Task: estimate the PBEsol result for the Cl_{S} defect (site 1 of 4) in triclinic Cd5ZnS4Se2 [P1] (1 out of 8).
Answer: substitution energy E_sub 0.65 eV

Task: estimate the PBEsol result for a (110) film of MgScZr2 (about 9 Å thick).
Answer: unit-cell parameter a 4.450 Å, b-axis lattice constant 9.059 Å, average nearest-neighbor distance 3.022 Å and thickness between the outermost atoms 6.872 Å

Q: What does LDA give for a 2D slab of rhombohedral Ti2PS2 [R-3m] (3 layers thick)?
A: The density of states within about 0.2 eV of the Fermi energy is 0.481 states/eV per atom.

Q: What does r2SCAN give for the Ne_{i}[0] defect in monoclinic AgAl [P21/m] (32-atom supercell, Ag-rich conditions)?
A: The formation energy is 4.12 eV.

Q: What does r2SCAN give for the (110) tetragonal W2Rh3Zn surface [P4/mmm] (5.9 Å slab)?
A: The average nearest-neighbor distance is 2.612 Å, the separation of the film's two opposite outermost atomic planes is 4.263 Å and the minimum atomic pair distance r_min is 2.564 Å.

Q: What does SevenNet-0 (machine-learned potential) give for the (11-20) surface of SrNi2F6 [P-31m] (7.8 Å film)?
A: The surface energy σ is 0.62 J/m^2.

Q: What does HSE06 give for monoclinic La3Ag4Sn2Ge2 [C2/m]?
A: The density of states within about 0.4 eV of the Fermi energy is 0.221 states/eV per atom.

Q: What does BLYP give for the (001) monoclinic La3Pt4Ge2 surface [C2/m] (16.5 Å slab)?
A: The density of states within about 0.2 eV of the Fermi energy is 0.582 states/eV per atom.

Q: What does HSE06 give for the Va_{Ir}[0] defect in cubic NaCaIrH6 [F-43m] (72-atom simulation cell) (remark: doubtful)?
A: The calculated largest gap near EF is 3.635 eV, the M_tot per cell is 0.500 Bohr magnetons and the largest atomic spin magnetic moment is 0.014 Bohr magnetons.

Q: What does r2SCAN give for the (001) monoclinic Ca5Pt2 surface [C2/c] (11.2 Å slab)?
A: The surface energy σ is 0.79 J/m^2.

Q: What does r2SCAN give for rhombohedral Au3In3Sb [R-3]?
A: The formation energy per atom is -0.12 eV per atom.

Task: estimate the HSE06 result for orthorhombic In4Ga4As5Sb3 [Amm2].
Answer: calculated largest gap near EF 0.311 eV and calculated E_gap (HOMO-LUMO) 0.311 eV

Q: What does PET-OMat-S (machine-learned potential) give for rhombohedral Ni3C?
A: The formation energy per atom is 0.03 eV per atom.
As measured, Ni3C (hexagonal, R-3c) has a formation enthalpy of 36 kJ/mol (298 K).

Task: estimate the PET-OMat-S (machine-learned potential) result for Ir substituting for Ga in wurtzite GaP [P63mc] (1 in 18).
Answer: substitution energy E_sub 1.81 eV

Q: What does rev-vdW-DF2 give for the (010) monoclinic YSeO3F surface [P21/m] (3.5 Å slab)?
A: The electron affinity is 2.96 eV.

Q: What does HSE06 give for the (110) tetragonal Au5AgZn4 surface [P4/mmm] (8.6 Å slab) (remark: doubtful: it includes the strain energy of another functional's geometry)?
A: The surface energy σ is 0.89 J/m^2.

Q: What does HSE06 give for rutile SnO2 [P42/mnm]?
A: The unit-cell parameter a is 4.760 Å, the c-axis lattice parameter is 3.193 Å, the D_calc is 6.920 g/cm3, the average nearest-neighbor distance is 2.060 Å and the minimum atomic pair distance r_min is 2.060 Å.
In experiments on it, a = 4.736, c = 3.187 Å (diffraction) and the density is 7 g/cm³ (cassiterite, synthetic).

Task: estimate the PBEsol result for Rh substituting for Cu in triclinic CuWO4 [P-1] (1 in 4) (remark: not the ground state).
Answer: substitution energy E_sub -0.37 eV

Q: What does HSE06 give for the Pb_{Si} defect in MnP-type PtSi (Pb doping level: 6.25%)?
A: The density of states within about 0.4 eV of the Fermi energy is 0.213 states/eV per atom.

Q: What does PBEsol give for tetragonal LaYSb [P4/nmm]?
A: The density of states within about 0.4 eV of the Fermi energy is 1.142 states/eV per atom, the Hill shear modulus is 31.83 GPa, the E_Hill is 81.34 GPa, the C11 is 96.21 GPa, the C12 is 52.69 GPa and the C13 is 30.87 GPa.

Q: What does PBEsol give for the Va_{Rb}[0] defect in orthorhombic Rb2Zn3S4 [Ibam] (36-atom simulation cell)?
A: The calculated largest gap near EF is 2.744 eV and the calculated E_gap (HOMO-LUMO) is 0.000 eV.

Task: estimate the PBEsol result for the (100) monoclinic RhAg2F8 surface [C2/m] (9.6 Å slab).
Answer: work function φ 7.18 eV

Q: What does HSE06 give for the La_{Ca}[0] defect in tetragonal Ca2La4As3N2 [I4/mmm] (33-atom simulation cell)?
A: The density of states within about 0.4 eV of the Fermi energy is 0.212 states/eV per atom.

Q: What does HSE06 give for orthorhombic Na2PtS2 [Immm] (remark: doubtful: it includes the strain energy of another functional's geometry)?
A: The formation energy per atom is -1.00 eV per atom.

Task: estimate the WC result for the Li_{Mg} defect (site 1 of 2) in monoclinic Mg2Cd3ZnTe6 [Cm] (Li doping level: 16.7%) (remark: doubtful: the k-mesh, or the interpolation on it, may be too coarse).
Answer: calculated largest gap near EF 1.137 eV

Q: What does r2SCAN give for the Pd_{Pt} defect in cubic TiPtCu4 [F-43m] (Pd doping level: 12.5%)?
A: The density of states within about 0.4 eV of the Fermi energy is 0.480 states/eV per atom.

Task: estimate the PBEsol result for the (111) cubic CoCu2 surface [Fm-3m] (9.4 Å slab).
Answer: surface energy σ 1.21 J/m^2

Task: estimate the r2SCAN result for trigonal Co6Pd [P-3m1].
Answer: density of states within about 0.4 eV of the Fermi energy 0.770 states/eV per atom, degree of spin polarisation around EF -65.80 % and largest atomic spin magnetic moment 1.906 Bohr magnetons

Task: estimate the r2SCAN result for the Hf_{Ta} defect in tetragonal TaMnIr2 [P4/mmm] (1 out of 8).
Answer: density of states within about 0.4 eV of the Fermi energy 0.702 states/eV per atom, degree of spin polarisation around EF -20.89 %, M_tot per cell 20.33 Bohr magnetons and largest atomic spin magnetic moment 3.073 Bohr magnetons

Task: estimate the PET-OMAD-S (machine-learned potential) result for the Hf_{Zr} defect (14-fold site) in trigonal Zr6RuBi2 [P31m] (1 out of 18).
Answer: substitution energy E_sub 0.08 eV

Q: What does PBEsol+DMFT give for the Va_{Ag}[0] defect in orthorhombic RuAgO3 [Pmmm] (30-atom simulation cell)?
A: The largest paramagnetic-state d-shell local moment at long times is 0.541 Bohr magnetons and the largest instantaneous d-shell magnetic moment is 1.673 Bohr magnetons.

Task: estimate the r2SCAN result for GaAl3Sb4 [Pmm2].
Answer: unit-cell parameter a 4.364 Å, b-axis lattice constant 8.729 Å and c-axis lattice parameter 6.156 Å